Calculated properties

r2SCAN run on CaSc3O3N (space group Pm-3m, #221) finished: V/N = 11.6 Å³ per atom
r2SCAN run on Mg2AlB4O (space group R-3m, #166) finished: V/N = 9.0 Å³ per atom
r2SCAN run on WAl2 (space group P6422) finished: V/N = 15.2 Å³ per atom
r2SCAN+U run on NaFePtO4 (space group P2_1/c, #14) finished: V/N = 10.7 Å³ per atom
r2SCAN+rVV10 run on Y3Te4 (space group R-3m) finished: V/N = 32.8 Å³ per atom
r2SCAN run on Pt2Nb3O7 (space group Pmma) finished: V/N = 13.7 Å³ per atom
r2SCAN run on Ag3VO4 (space group I-42m, #121) finished: V/N = 15.2 Å³ per atom; vs experimental value: Ag3VO4 (C2/c): volume 14.55 Å³/atom (153 K, diffraction)
HSE06 run on Y6MgC3S4 (space group R-3m) finished: V/N = 18.7 Å³ per atom
r2SCAN run on BaCd3Sn4P8 (space group P-4, #81) finished: V/N = 27.5 Å³ per atom
PBEsol run on MnSiP5 (space group P1, #1) finished: V/N = 14.8 Å³ per atom
r2SCAN run on ReOsB4 (space group Pmm2, #25) finished: V/N = 9.1 Å³ per atom
r2SCAN+rVV10 run on ZnBeTe2 (space group R3m, #160) finished: V/N = 25.3 Å³ per atom
PBEsol run on Ho4Sb3 (space group I4/mmm, #139) finished: V/N = 27.3 Å³ per atom; vs experimental value: Ho4Sb3 (I-43d): volume 26.67 Å³/atom (diffraction)
r2SCAN run on cubic BaF2 finished: V/N = 19.8 Å³ per atom; vs experimental value: volume 19.86 Å³/atom (diffraction)
r2SCAN run on Cr4Al3B4 (space group Immm, #71) finished: V/N = 9.8 Å³ per atom
r2SCAN run on HfGeBr4Cl2 (space group P1, #1) finished: V/N = 31.9 Å³ per atom
r2SCAN+rVV10 run on SnGeS2 (space group P2_1/m, #11) finished: V/N = 27.0 Å³ per atom
vdW-DF-cx run on Ga2Se5 (space group I4/m, #87) finished: V/N = 23.9 Å³ per atom
r2SCAN run on K6NaCaSc(CN2)6 (space group P2/m, #10) finished: V/N = 15.4 Å³ per atom
r2SCAN run on ScTiNbB6 (space group P6mm, #183) finished: V/N = 9.2 Å³ per atom
r2SCAN run on In2Ga3O6N (space group P6_3mc, #186) finished: V/N = 11.5 Å³ per atom
r2SCAN+rVV10 run on HfSb2O4S (space group P4/mmm, #123) finished: V/N = 13.8 Å³ per atom
r2SCAN run on Ca3Sc4O8 (space group R-3m) finished: V/N = 12.6 Å³ per atom
PBEsol run on Sc2GaN (space group P6_3/mmc, #194) finished: V/N = 15.4 Å³ per atom